Calculations on a hafnium atom occupying a calcium lattice site (next to 4 As and 6 Pt) in CaPtAs in Pmc2₁, #26 (1-in-8 replacement) with WC (remark: doubtful: it includes the strain energy of another functional's geometry) yield a substitution energy of 0.87 eV. With SCAN, we obtain for tetragonal thallium monosulfide (101) in I4/mcm, #140 (d_slab = 5.1 Å) an ionization potential (IP) of 5.17 eV. Calculations on the (100) surface of Ta4Ir in I4/m (10.7 Å film) with vdW-DF2 (remark: doubtful: it includes the strain energy of another functional's geometry) yield a surface energy σ of 2.37 J/m^2. Calculations on La2Y2Al3Ga in P-4m2 with GGA-PBEsol yield a V/N of 24.3 Å3/atom. Calculations on Ca6Mg2O in Fm-3m with mBEEF (remark: doubtful: it includes the strain energy of another functional's geometry) yield a heat of formation of -0.67 eV per atom. With DFT-LDA, we obtain for CoSn (10-10) in P6₃/mmc, #194 (d_slab = 6.7 Å) (remark: doubtful: it includes the strain energy of another functional's geometry) a surface energy σ of 1.65 J/m^2. Calculations on BaCu₂Te₂ (010) in Pnma, #62 (d_slab = 6.6 Å) with HSE yield an ionization potential (IP) of 4.31 eV. Calculations on a nickel atom occupying a tantalum lattice site in tantalum(IV) sulfide in R-3m, #166 (1-in-8 replacement) with rVV10 yield a density of electronic states g(E) within roughly 0.4 eV on either side of the Fermi level of 0.460 states/eV per atom, a spin polarization near the Fermi level of 0.87 %, a M_tot per cell of 1.764 μB and a maximum local spin moment of 1.036 μB. Calculations on a neutral gallium vacancy in Y₄Ga₂O in I4/mmm, #139 (35-site supercell) with r²SCAN yield a mean outward displacement of first-shell atoms from the defect site of 0.064 Å and a maximum atomic displacement in the host lattice of 0.572 Å. Calculations on LaTiSb₂ in P4/nmm, #129 with vdW-DF-cx yield a density of electronic states g(E) within roughly 0.4 eV on either side of the Fermi level of 0.762 states/eV per atom. With r²SCAN, we obtain for a neutral nickel vacancy in Ni₃Sb in Pm-3n, #223 (32-site supercell) a mean outward displacement of first-shell atoms from the defect site of -0.017 Å and a maximum atomic displacement in the host lattice of 0.123 Å. Calculations on an iridium atom occupying a niobium lattice site (site 1 of 2) in bismuth niobate in P-1, #2 (1-in-4 replacement) with GGA-PBEsol (remark: doubtful: the moment doesn't fit the electron count, so bands are partly filled on this k-mesh) yield a computed width of the largest electronic gap close to EF of 1.313 eV and a computed E_LUMO − E_HOMO of 0.000 eV. Measurements on undoped BiNbO4 (P-1) find a band gap of 3.36 eV (powder, diffuse reflectance). Calculations on Ti₂PtPdIn₂ in P-6m2, #187 with r2SCAN+SOC yield a density of electronic states g(E) within roughly 0.4 eV on either side of the Fermi level of 0.694 states/eV per atom. With DFT-LDA, we obtain for the (101) surface of Mg3Au2In in P4/mmm (9.5 Å film) (remark: doubtful: it includes the strain energy of another functional's geometry) a surface energy σ of 1.09 J/m^2. Calculations on PdNi₂Al₃ (101) in P4/mmm, #123 (d_slab = 5.5 Å) with HSE yield a computed VBM–CBM gap of 0.00 eV. Calculations on Cu₅Sn in R32, #155 with DFT-LDA yield a density of electronic states g(E) within roughly 0.4 eV on either side of the Fermi level of 0.281 states/eV per atom. Calculations on a neutral strontium vacancy in SrIrZnGa in R3m, #160 (32-atom supercell, referenced to the pure elements) with r2SCAN+rVV10 yield a formation energy of 3.08 eV. With BEEF-vdW, we obtain for HgZn₃Te₄ (010) in Cm, #8 (d_slab = 10.9 Å) an ionization potential (IP) of 5.34 eV. With HSE, we obtain for MgCu₂SiS₄ (100) in I-42m, #121 (d_slab = 8.1 Å) a surface energy σ of 1.00 J/m^2. Calculations on potassium germyl in P2₁/m, #11 with N12-SX yield a computed VBM–CBM gap of 3.23 eV. With HSE12s, we obtain for pentacopper silicide (10-10) in P-62m, #189 (d_slab = 15.2 Å) a density of electronic states g(E) within roughly 0.2 eV on either side of the Fermi level of 0.239 states/eV per atom. With GGA-PBEsol, we obtain for a rhenium atom occupying a manganese lattice site in MnFeSi₂ in Fm-3m, #225 (1-in-8 replacement) a substitution energy of 1.09 eV. Calculations on AlAsSiS in P3m1 with HSEsol yield a computed VBM–CBM gap of 1.83 eV. Calculations on Ca₃Ag₂Zn (101) in P4/mmm, #123 (d_slab = 13.8 Å) with GGA-PBEsol yield a surface energy σ of 0.85 J/m^2.